1. rutile-type cobaltous fluoride: PBEsol volume 11.4 A^3/atom [experiment: volume 11.68 Å³/atom (diffraction)]
2. perovskite NaOsO3: revPBE+D3 volume 10.9 A^3/atom
3. Pb2NbO2(SeO3)2Cl in P21: optB86b-vdW volume 16.5 A^3/atom [experiment: volume 16.40 Å³/atom (293 K, diffraction)]
4. Ti2GeC MAX phase in P63/mmc: optB88-vdW volume 13.4 A^3/atom
5. K2CuIn3Se6 in C2/c: r2SCAN0 volume 29.2 A^3/atom [experiment: volume 28.88 Å³/atom (293 K, diffraction)]
6. ZrW2O8 in P213: PBE+U volume 18.2 A^3/atom [experiment: volume 17.44 Å³/atom (diffraction)]
7. CrF3 in R-3c: vdW-DF-cx volume 11.5 A^3/atom
8. Ni2 Sn1 Zr1 in Fm-3m, no. 225: AM05 volume 15.1 A^3/atom [experiment: volume 15.38 Å³/atom (diffraction)]